- silver(II) sulphate (I-4): MACE-MPA-0 (machine-learned potential) (remark: doubtful: it relaxed to a cell whose proportions differ from the given one's by over 8%; without LO-TO splitting) highest phonon wavenumber at q = 0 (without LO–TO splitting) 914 cm⁻¹ [measured: AgSO4 (beta, monoclinic CuSO4-related, P21/c): highest zone-centre phonon 1184 cm⁻¹ (powder, Raman spectroscopy)]
- Ga5PAs3Sb (Imm2): PET-OMAD-S (machine-learned potential) VRH shear modulus G 35.89 GPa, aggregate Young's modulus Y (VRH) 90.49 GPa, Poisson's ratio from the Hill-averaged bulk and shear moduli 0.261, HV (empirical estimate) 5.420 GPa, vL (polycrystal) 4.621 km/s, vt (polycrystal) 2.630 km/s
- Cu3CS4 (I-42m), -0.5% uniaxial strain along [001]: r2SCAN-L (remark: doubtful: the average over energy may be far from the value at the Fermi level itself, and can even change the other way) DOS near EF (about ±0.2 eV) 0.649 states/eV per atom
- W2Mn4GeSi (P4/mmm): HSE06 elastic stiffness coefficient c33 534.5 GPa, elastic stiffness coefficient c44 106.1 GPa, Poisson's ratio from the Hill-averaged bulk and shear moduli 0.286, vL (polycrystal) 6.340 km/s, vt (polycrystal) 3.469 km/s, elastic-constant Debye temperature TD 501.0 K
- SrRu2Sn2 (I4/mmm): PBEsol minimum optical phonon frequency ω_min at the Γ point (imaginary modes negative) 65.43 cm⁻¹
- CuSnS3 (R-3): rev-vdW-DF2 DOS near EF (about ±0.2 eV) 0.715 states/eV per atom
- A-type diplutonium trioxide, +3.6% uniaxial strain along [11-20]: PBEsol cell parameter a 3.711 Å, c-axis lattice parameter 5.768 Å, crystal density 12.62 g/cc, ⟨dNN⟩ 2.303 Å, d_min(O–first shell) 2.256 Å, maximum first-shell O–neighbour separation r_max 2.625 Å [measured: unstrained Pu2O3 (β, P-3m1): density 11.47 g/cm³ (theoretical (X-ray) density); unstrained Pu2O3 (β, hexagonal, P-3m1): a = 3.841, c = 5.958 Å]
- Ni2AgCuIn2 (P-6m2): r2SCAN computed band gap Eg 0.00 eV
- Sc4AgGa2In (R-3m): MACE-MPA-0 (machine-learned potential) average volume per atom 20.3 A^3/atom
- SrCuSi (P63/mmc): r2SCAN+SOC average volume per atom 22.6 A^3/atom
- TaRuCoGa (F-43m): LDA (VWN) net magnetization 0.18 μ_B/atom
- TaMnNiRh (I-4m2), +0.75% uniaxial strain along [001]: HSE06 (remark: doubtful: it relaxed to a cell whose proportions differ from the given one's by over 8%) net magnetization 0.00 μ_B/atom
- Zn2Cd3S3Se2 (R3m): PBEsol average volume per atom 23.8 A^3/atom
- niobium(IV) sulfide (R-3m), +4.5% uniaxial strain along [1-100], other dimensions held: OFR2 computed band gap Eg 0.00 eV [measured: unstrained NbS2 (phase not stated): band gap 0 eV (a metal, no gap)]
- gallium monosulfide (R-3m), +1.2% uniaxial strain along [11-20]: HSE06+D3 computed minimum vertical band gap 2.537 eV, harmonic average of the effective mass of holes over crystal directions 0.490 mₑ, ΔE vs. the undeformed cell 1.519 meV atom⁻¹, longitudinal stress in uniaxial tension (+) or compression (−) 1.459 GPa [measured: GaS (3-layer polytype, R-3m): band gap 2.55 eV (film, room-temperature photoluminescence)]
- zirconium(IV) telluride (P63mc), +2.4% uniaxial strain along [11-20]: LDA DOS near EF (about ±0.2 eV) 0.336 states/eV per atom
- Al2CoCu2 (I4/mmm): MACE-MPA-0 (machine-learned potential) average volume per atom 12.2 A^3/atom
- Ca2Ru3O8 (C2/m): r2SCAN DOS near EF (about ±0.4 eV) 0.341 states/eV per atom, spin polarization near the Fermi level -59.78 %, largest atomic spin magnetic moment 1.282 Bohr magnetons
- Hf3TiC2Te2 (P-3m1): SevenNet-l3i5 (machine-learned potential) ΔHf -0.84 eV per atom
- TaO2 (I41/a), +1.5% shear strain between [110] and [001]: HSE06 computed band gap Eg 1.32 eV [measured: TaO2 (P42/mnm): band gap 0.3 eV (film, spectroscopic ellipsometry)]
- Mn2Ge (P63/mmc), -3% uniaxial strain along [0001]: PBEsol DOS near EF (about ±0.2 eV) 1.007 states/eV per atom, spin polarization near the Fermi level -11.80 %, largest atomic spin magnetic moment 1.930 Bohr magnetons, ΔE vs. the undeformed cell 12.58 meV atom⁻¹, longitudinal stress in uniaxial tension (+) or compression (−) -10.40 GPa
- K2NiF4-type Ca2SiO4 (I4/mmm): r2SCAN ΔHf -3.21 eV per atom [measured: Ca2SiO4 (β, P21/c): formation enthalpy -551.5 kcal/mol (298 K)]
- TiNi5 (C2/m): r2SCAN-L (remark: doubtful: it includes the strain energy of another functional's geometry) ΔHf -0.27 eV per atom
- Hf2Te (C2/m), +2% biaxial strain in the (001) plane: HSE06 DOS near EF (about ±0.4 eV) 0.474 states/eV per atom, ΔE vs. the undeformed cell 9.843 meV atom⁻¹, mean biaxial stress (tension positive) 3.163 GPa